Compound  Space group  Case  measured  Theory  Remark  Result
LaCrO4  C2/c  -  -  vdW-DF2  -  N(E) within ~0.4 eV of EF 0.374 states/eV per atom; electron spin polarization in an energy window around EF 95.91 %; highest spin magnetic moment among all atomic sites 0.878 Bohr magnetons
Fe6In2SnSb  P-6m2  -  -  SevenNet-0 (machine-learned potential)  -  volume per atom 17 A^3/atom
ordered CuCNSe0.5S0.5  P3m1  -  -  HLE16  -  median optical transition energy E_med 6.730 eV
Ta2Co  I4/mcm  -1.6% axial strain in the [001] direction  -  PBEsol+DMFT  -  largest persistent d-electron local moment in the paramagnet 0.065 Bohr magnetons; maximum short-time (τ = 0) d-shell moment 1.435 Bohr magnetons; mass enhancement factor 1.078
TaSSe  -  sheet  -  LDA  -  N(E) within ~0.2 eV of EF 0.807 states/eV per atom
Cd7STe6  R3m  +1% biaxial strain in the (0001) plane, other dimensions held  -  PBEsol  -  strain energy Es 1.562 meV per atom; direction-averaged in-plane stress σip (positive for tension) 0.944 GPa
YLiO2  P63/mmc  -  YLiO2 (phase not stated): density = 4.12 g/cm³  PBEsol  -  crystallographic density Dx 3.581 g/cc; mean nearest-neighbour (NN) spacing 1.902 Å; cell length a 3.451 Å; c 11.50 Å; average distance from the Li site to its 2 nearest neighbors 1.777 Å
KCu2AsO4  I222  -  -  HSE06  -  calculated Eg^dir 2.562 eV; hole effective mass mh* harmonically averaged over directions 1.279 m_0
C18H10F2N2O4  P-1  -  volume = 10.92 Å³/atom (293 K, diffraction)  r²SCAN+D3(BJ)  -  volume per atom 10 A^3/atom
LiTiPtGa  F-43m  -  -  TPSS  -  volume per atom 14 A^3/atom
HZn2PS5  P-1  -  -  PBEsol  -  hole effective mass mh* harmonically averaged over directions 1.088 m_0
V3Cr5  P4/mmm  -  -  SevenNet-0 (machine-learned potential)  without LO-TO splitting  highest optical phonon frequency at Γ 283 cm⁻¹
Fr3RbCu4  Pmmm  -1% equibiaxial strain in (001)  -  r2SCAN  -  calculated energy gap 0.0 eV
Cd2SnZnO4  Imm2  -  -  HSE06  doubtful: it includes the strain energy of another functional's geometry  ΔHf -1.0 eV/atom
Zr2ZnAl  Pmmm  -  -  r²SCAN+D3(BJ)-ATM+SOC  -  N(E) within ~0.2 eV of EF 0.658 states/eV per atom; average Fermi velocity 3.521 10⁵ m/s
In4Al3Sb2As5  R3m  -0.8% equibiaxial strain in (10-10)  -  r2SCAN  -  calculated energy gap 0.0 eV